Computed values

Pb2BiTaO6 [Amm2] (-1.5% biaxial strain in the (001) plane) was studied in PBEsol, where its lattice constant a equals 7.946 Å, its b-axis lattice constant equals 6.232 Å, its length of lattice vector c equals 6.705 Å, its crystallographic density Dx equals 9.006 g/cm3, its average nearest-neighbor distance equals 2.062 Å and its minimum first-shell distance around Ta equals 1.847 Å.
ordered Hf0.5Zr0.5Ni3 [No. 187] (+2% [11-20] uniaxial strain) was studied in PBE, where its lattice constant a equals 5.297 Å, its length of lattice vector c equals 4.280 Å, its crystallographic density Dx equals 9.799 g/cm3, its average nearest-neighbor distance equals 2.530 Å, its minimum first-shell distance around Ni equals 2.485 Å and its maximum distance from Ni to its first-shell neighbors equals 2.898 Å.
Within r2SCAN, InS [I4/mcm] (at 2 GPa) is found to have a lattice constant a of 7.686 Å, a length of lattice vector c of 6.541 Å, a crystallographic density Dx of 5.050 g/cm3, an average nearest-neighbor distance of 2.681 Å and a d_avg (In site to first-shell neighbours) of 3.228 Å. In experiments on InS (Pnnm) at ambient pressure, the density is 5.18 g/cm³.
Within PBE, hafnium indium carbide MAX phase (+4.5% isotropic strain within the (0001) plane) is found to have a lattice constant a of 3.474 Å, a length of lattice vector c of 14.55 Å, a crystallographic density Dx of 10.56 g/cm3, an average nearest-neighbor distance of 2.538 Å, a minimum first-shell distance around C of 2.327 Å and a maximum distance from C to its first-shell neighbors of 2.327 Å. When unstrained Hf2InC (P63/mmc) is measured, a = 3.304 Å (powder, X-ray diffraction) and the density is 11.57 g/cm³ (theoretical density from lattice parameters).